[r2SCAN+rVV10] orthorhombic Cs2P2Se6 (Immm, #71): net magnetic moment = 0.0 μB per atom
[r2SCAN] monoclinic Ni4BH3 (C2/m, #12): density = 7.47 g/cm³, cohesive energy = 4.00 eV/atom, states at Fermi level = 0.291 per eV per atom
[PBE] orthorhombic cesium strontium iodide (Cmcm, #63): density = 3.98 g/cm³, energy above competing phases = -15 meV/atom, cohesive energy = 2.94 eV/atom [observed: CsSrI3 (Cmcm): density = 4.25 g/cm³ (single crystal, Eu-doped)]
[r2SCAN+D4] orthorhombic SiHBr3 (Pnma, #62): volume = 29 Å³ per atom
[r2SCAN] monoclinic boric oxide (Cc, #9): density = 1.02 g/cm³, cohesive energy = 6.68 eV/atom [observed: B2O3 (amorphous): density = 1.8 g/cm³; B2O3 (phase not stated): cohesive energy = 6.467 eV per atom (heats of formation)]
[r2SCAN+rVV10] CsI3 (R-3m): volume = 46 Å³ per atom [observed: CsI3 (Pnma): volume = 47.45 Å³/atom (diffraction)]
[r2SCAN+U] orthorhombic strontium cobaltate (Cmcm, #63): volume = 16 Å³ per atom [observed: SrCoO3 (Pm-3m): volume = 11.23 Å³/atom (diffraction)]
[HSE06+D3] monoclinic Bi3LuO4Se2 (Cm, #8): formation energy = -1.6 eV per atom
[r2SCAN+rVV10] tetragonal SnHgCs2S4 (I-42m, #121): bulk modulus = 26 GPa
[r2SCAN+rVV10] RbAgBr4 (P21/c): net magnetic moment = 0.0 μB per atom
[PBEsol+DMFT at 600 K, paramagnetic] Mg4MnO5 (R-3m), double counting: following, kelvin: 600: gap of the paramagnet by DMFT = 4.9 eV, paramagnet's largest lasting local moment along one axis by DMFT = 4.8 μB, largest instantaneous local moment along one axis by DMFT = 4.86 μB
[r2SCAN] rhombohedral NbMgO3 (R32, #155): density = 5.02 g/cm³, energy above competing phases = 92 meV/atom, cohesive energy = 6.15 eV/atom
[r2SCAN+rVV10] tetragonal AuAgF6 (P42/mcm, #132): density = 6.67 g/cm³, energy above competing phases = 0 meV/atom, cohesive energy = 2.75 eV/atom
[PBE] tetragonal NdTeCl (P4/nmm, #129) (remark: 4f moments left out): net magnetic moment = 0.0 μB per atom
[r2SCAN+rVV10] spinel CdIn2Se4 (Fd-3m): density = 5.92 g/cm³, energy above competing phases = -21 meV/atom, cohesive energy = 3.20 eV/atom [observed: CdIn2Se4 (tetragonal pseudocubic, P-42m): density = 5.54 g/cm³]
[r2SCAN+rVV10] monoclinic SrBaAt4 (Pm, #6): formation energy = -1.7 eV per atom